Computed values

Crystal & Space group & Case & observed & Functional & Remark & Volume [Å³/atom] \\
\hline
cesium gallium fluoride CsGaF4 & P4/mmm & - & - & HSE06 & - & 16.6 \\
wurtzite CdS & P63mc & under uniaxial strain of -1.5% in the [1-100] direction & unstrained CdS (P63mc): volume = 25.12 Å³/atom (diffraction) & Stillinger-Weber (force field) & - & 24.6 \\
Cu2SiS2Se & Imm2 & - & - & SevenNet-0 (machine-learned potential) & - & 19.0 \\
magnesium lead selenide MgPb2Se3 & P-3m1 & - & - & GGA-PBEsol & - & 25.7 \\
Nb-W-Au compound Nb2WAu2 & I4/mmm & - & - & MACE-MPA-0 (machine-learned potential) & - & 17.5 \\
PNO2F6 & Cmmm & - & - & HSE06+D3 & doubtful: two programs disagree under rVV10 & 12.2 \\
W-Cu compound WCu3 & Pmm2 & - & - & MACE-MPA-0 (machine-learned potential) & - & 13.1 \\
ordered Cd0.4Hg0.6S0.6Se0.4 & Imm2 & - & - & HSE06 & - & 27.1 \\
Ca-Sc-Cu compound CaSc2Cu3 & P4/mmm & - & - & HSE06 & - & 19.1 \\
Pt-Ag compound Pt4Ag & C2/m & - & - & r²SCAN & - & 15.6 \\
Cd3Zn4Se7 & R3m & - & - & PET-OMat-S (machine-learned potential) & - & 26.2 \\
potassium cadmium titanium oxide K2CdTiO4 & I-4 & - & - & LDA & - & 16.4 \\